Compound	Space group	Method	V/N [Å³ per atom]	measured
ordered Al$_{0.75}$Ga$_{0.25}$N	Pm$\bar{3}$m, cubic	MACE-MPA-0 (machine-learned potential)	8.7	-
PdPt$_3$Si$_4$	Pmc2$_1$, orthorhombic	PBE	15.3	-
ordered ZnS$_{0.6}$Se$_{0.4}$	R3m, rhombohedral	Stillinger-Weber (force field)	21.1	-
Cd2Hg2ZnTe5	R3m	PBE	35.3	-
Ni$_3$RuCoSi$_{10}$	Imm2, orthorhombic	r²SCAN	13.2	-
full-Heusler GaZrCo$_2$	-	CHGNet 0.3.0 (machine-learned potential)	14.0	-
Al4AsP3	Cm	GFN1-xTB (tight binding)	21.4	-
CaTe$_2$	Pa$\bar{3}$, cubic	PBEsol	34.7	-
ordered CdTe$_{0.5}$Se$_{0.5}$	P$\bar{4}$m2, tetragonal	PBEsol	30.9	-
Ca3NSb	Pm-3m	PBE	23.0	volume = 22.87 Å³/atom (diffraction)
Nb2Mo2Se6TeS	P3m1	PBE+D3(BJ)	20.5	-
CaCu5-type Pt$_5$Sr	-	MACE-MPA-0 (machine-learned potential)	19.2	volume = 18.35 Å³/atom (diffraction)